{"compound": "cubic rubidium hexabromostannate", "system": "under biaxial strain of +1% in the (110) plane", "method": "PBE", "V/N [A^3/atom]": 37.5}
{"compound": "Pb9Sn4Si3", "space_group": "#156", "method": "PET-MAD-S 1.6 (machine-learned potential)", "shear modulus (VRH average) [GPa]": 15.26, "VRH Young's modulus [GPa]": 40.39, "C11 [GPa]": 57.92, "C12 [GPa]": 27.85, "C13 [GPa]": 26.08, "C33 [GPa]": 67.90}
{"compound": "Ni2LuSi2", "space_group": "#139", "system": "-3% biaxial strain parallel to (001), zero out-of-plane strain", "method": "PBEsol", "softest optical mode frequency at q = 0 (negative if unstable) [1/cm]": 158.1}
{"compound": "molybdenum disulphide (MoS2)", "system": "nanosheet, in-plane εxx = εyy = +4%", "method": "HSE06", "electron affinity (EA) [eV]": 4.72}
{"compound": "Ga3P2N", "space_group": "#9", "system": "-1.6% strain applied along the [010] axis", "method": "PBE", "V/N [A^3/atom]": 17.2}
{"compound": "CoPdOS", "space_group": "#160", "system": "under biaxial strain of -2% in the (11-20) plane", "method": "PBEsol", "a-axis length [Å]": 2.988, "c-axis lattice parameter [Å]": 18.69, "ρ_calc [g/cc]": 7.206, "average nearest-neighbour interatomic distance [Å]": 1.990, "smallest first-neighbour distance of oxygen [Å]": 1.952, "longest O–neighbour distance in the first coordination sphere [Å]": 1.994}
{"compound": "Ti3ZrO8", "space_group": "#115", "method": "rev-vdW-DF2", "V/N [A^3/atom]": 12.2}
{"compound": "TiRu2CaO6", "space_group": "#155", "method": "PBE", "formation energy per atom [eV atom⁻¹]": -1.72}
{"compound": "Fe2Al5Si5", "space_group": "Cmcm", "method": "PBE", "formation energy per atom [eV atom⁻¹]": -0.08}
{"compound": "antimony sulfide iodide (SbSI)", "space_group": "#62", "system": "shear strain of +4.5% between the [010] and [100] directions", "method": "LDA", "remark": "doubtful: differences from other cells or methods may come from unequal k-meshes, smearings or other settings", "conduction-band effective mass [m_0]": 0.29}
{"compound": "ScAu2FeO4", "space_group": "P-3m1", "method": "MACE-MPA-0 (machine-learned potential)", "remark": "not the ground state", "softest optical mode frequency at q = 0 (negative if unstable) [1/cm]": 51.82}
{"compound": "Al2SeS", "space_group": "#186", "method": "PET-OMat-S+D3(BJ) (machine-learned potential)", "shear modulus (VRH average) [GPa]": 19.12, "VRH Young's modulus [GPa]": 48.03, "C11 [GPa]": 97.82, "C12 [GPa]": 28.61, "C13 [GPa]": 9.06, "C33 [GPa]": 40.75}
{"compound": "O3-NaRhO2", "space_group": "R-3m", "method": "PBEsol", "static dielectric constant ε0": 10.3}
{"compound": "In2AlAs3", "space_group": "P3m1", "method": "HSE06", "computed direct gap Eg,dir [eV]": 0.621}
{"compound": "PbSiGe2", "space_group": "#156", "method": "PBEsol", "remark": "doubtful: it includes the strain energy of another functional's geometry", "formation energy per atom [eV atom⁻¹]": 0.27}
{"compound": "Ni3Sn2Bi2", "space_group": "C2/m", "system": "+0.75% biaxial strain in the (001) plane", "method": "PET-OMat-S (machine-learned potential)", "E_strain [meV per atom]": 0.775, "mean in-plane normal stress in the tension-positive convention [GPa]": 0.822}
{"compound": "Cd3SnSe2Te2", "space_group": "#6", "method": "rVV10", "V/N [A^3/atom]": 27.8}
{"compound": "InAgSeTe", "space_group": "#24", "system": "under biaxial strain of -2.4% in the (001) plane", "method": "PBE", "longest Te–neighbour distance in the first coordination sphere [Å]": 2.823, "out-of-plane strain ε⊥ for the (001) orientation [%]": 3.308}
{"compound": "AlGa3P2Sb2", "space_group": "#38", "method": "PBE", "formation energy per atom [eV atom⁻¹]": -0.24}
{"compound": "Hg4S3Te", "space_group": "#8", "method": "PBEsol", "V/N [A^3/atom]": 27.5}
{"compound": "Hf3ZrO8", "space_group": "Amm2", "system": "-1.6% uniaxial strain along [010]", "method": "PBEsol", "E_strain [meV per atom]": 2.284, "σ (uniaxial, tension positive) [GPa]": -4.053}
{"compound": "AgAu2In3", "space_group": "P3m1", "method": "RPBE", "remark": "doubtful: it includes the strain energy of another functional's geometry", "formation energy per atom [eV atom⁻¹]": 0.04}
{"compound": "CoGe2NiSi4", "space_group": "#6", "method": "PBE", "V/N [A^3/atom]": 15.5}
{"compound": "ZrHfS4", "system": "nanosheet, in-plane εxx = εyy = +1%", "method": "PET-MAD-S 1.6 (machine-learned potential)", "E_strain [meV per atom]": 2.144, "avg. in-plane σ2D (tension > 0) [N/m]": 0.863}
{"compound": "rock-salt hafnium mononitride", "method": "r2SCAN", "V/N [A^3/atom]": 11.5, "lab value": "volume = 11.53 Å³/atom (diffraction)"}
{"compound": "fluorite cerium dioxide", "method": "LDA", "computed direct gap Eg,dir [eV]": 2.073, "lab value": "smallest direct gap = 3.27 eV (cubic fluorite, powder, UV-vis absorption)"}
{"compound": "PbCa2F6", "space_group": "#164", "method": "PBE", "V/N [A^3/atom]": 15.3}
{"compound": "BiSnInAg9", "space_group": "#38", "system": "+0.75% strain applied along the [100] axis", "method": "PBEsol", "computed bandgap energy [eV]": 0.00}
{"compound": "24R-silicon carbide", "method": "GFN1-xTB (tight binding)", "conduction-band effective mass [m_0]": 0.59, "lab value": "SiC (alpha, wurtzite, P63mc): electron mass = 0.6 m_e (300 K)"}
{"compound": "In2AlSb3", "space_group": "I-4m2", "method": "PBEsol", "V/N [A^3/atom]": 32.7}
{"compound": "rhombohedral potassium iodate", "system": "relaxed from R3m", "method": "SevenNet-0 (machine-learned potential)", "formation energy per atom [eV atom⁻¹]": -1.03, "lab value": "KIO3 (P1): formation enthalpy = -501.4 kJ/mol (298 K)"}
{"compound": "Ga3InO6", "space_group": "#8", "system": "-3% biaxial strain parallel to (010), zero out-of-plane strain", "method": "r2SCAN", "computed direct gap Eg,dir [eV]": 2.663, "lab value": "In0.5Ga1.5O3 (alloy, monoclinic beta-Ga2O3 type (dominant), C2/m): band gap = 4.55 eV (film)"}